With DFT-PBEsol, we obtain for beta-tin [I41/amd] (pressure: 8 GPa) a volume of 24.1 Å^3/atom. As measured, Sn (I41/amd) at ambient pressure has a volume of 27.06 Å³/atom (298 K, diffraction). Calculations on C1 N1 Na1 O1 [R3m] with vdW-DF2 yield a volume of 14.3 Å^3/atom. Experimentally, it has a volume of 13.93 Å³/atom (diffraction). Calculations on Y2C (diyttrium carbide) [R-3m] (pressure: 1.5 GPa) with PW91 yield a volume of 22.4 Å^3/atom. Experiment gives Y2C (R-3m) at ambient pressure a volume of 22.71 Å³/atom (diffraction). With DFT-PBEsol, we obtain for rocksalt cesium chloride [Fm-3m] a volume of 41.1 Å^3/atom. Experiment gives CsCl (Fm-3m) a volume of 43.24 Å³/atom (diffraction).